DFT results

Formula & Space group & Case & experimental value & Theory & Remark & Result \\
\hline
Sr$_{2}$AuAg & P4/mmm & - & - & DFT-PBEsol & - & density of electronic states g(E) within roughly 0.2 eV on either side of the Fermi level 0.695 states/eV per atom; mean carrier speed at the Fermi energy 5.369 10⁵ m/s; arithmetic mean of the Voigt and Reuss shear moduli 19.24 GPa; polycrystalline Young's modulus (Hill) 49.61 GPa; elastic stiffness c11 63.46 GPa; elastic stiffness c12 27.69 GPa \\
ordered Mg$_{0.75}$Cd$_{0.25}$O & P-6m2 & - & - & DFT-PBEsol & - & bulk modulus 126 GPa \\
SrRhGa & P4/nmm & biaxially strained by +1.5% in the (001) plane & - & DFT-HSE06 & without LO-TO splitting & maximum zone-center phonon frequency (no LO-TO splitting) 219 1/cm \\
ZnSiPSb & Cc & biaxially strained by -1.5% in the (001) plane & - & DFT-r2SCAN & doubtful & average electronic part of the relative permittivity 12.25; n$_{∞}$ (orientational average) 3.500 \\
cinnabar (HgS) & P3$_{2}$21 & - & - & PET-MAD-S 1.6+D3(BJ) (machine-learned potential) & - & lowest optical-branch frequency at the BZ center (negative for an imaginary mode) 38.90 1/cm \\
FeNbO$_{4}$ & F222 & - & - & r²SCAN-L & - & largest on-site spin moment 3.804 μ_B \\
Sc3RuAg2 & P4/mmm & - & - & LAK & - & mean atomic volume 19.8 Å^3/atom \\
W$_{3}$Ta & Pm-3n & - & - & DFT-PBEsol & - & density of electronic states g(E) within roughly 0.2 eV on either side of the Fermi level 0.716 states/eV per atom; arithmetic mean of the Voigt and Reuss shear moduli 105.0 GPa; polycrystalline Young's modulus (Hill) 280.7 GPa; elastic stiffness c11 562.5 GPa; elastic stiffness c12 147.8 GPa; elastic stiffness c44 64.13 GPa \\
spinel MgV$_{2}$O$_{4}$ & Fd-3m & - & ordered moment 0.47 μB (for V, the component along c, at a low temperature, by neutron diffraction, on a single crystal) & DFT-PBEsol & not the ground state & density of electronic states g(E) within roughly 0.4 eV on either side of the Fermi level 0.647 states/eV per atom; spin polarization around the Fermi energy 72.90 %; largest on-site spin moment 1.504 μ_B \\
ordered Mg$_{0.5}$Cd$_{0.5}$Te & P-4m2 & biaxially strained by -1.5% in the (001) plane & - & DFT (LDA) & - & computed lowest direct band-gap energy E$_{dir}$ 1.446 eV \\
HfSb$_{2}$ & P4/nmm & - & - & DFT (LDA) & - & density of electronic states g(E) within roughly 0.2 eV on either side of the Fermi level 0.382 states/eV per atom \\
Pd$_{5}$In$_{2}$Cu & I4/mmm & - & - & SevenNet-0 (machine-learned potential) & - & formation enthalpy -0.41 eV per atom \\
NiCu$_{3}$Mg$_{2}$ & P-3m1 & - & - & rev-vdW-DF2 & doubtful: it includes the strain energy of another functional's geometry & formation enthalpy 0.14 eV per atom \\
BaSnO$_{2}$ & Pmmn & - & - & SevenNet-0 (machine-learned potential) & without LO-TO splitting & maximum zone-center phonon frequency (no LO-TO splitting) 615 1/cm \\
Mg4Pt2GaGe & P-6m2 & - & - & r²SCAN+SOC & - & computed band-gap energy 0.00 eV \\
ScAgS$_{2}$ & C2 & - & - & mBJ & - & m$_{h}$* (harmonic average over directions) 0.722 mₑ \\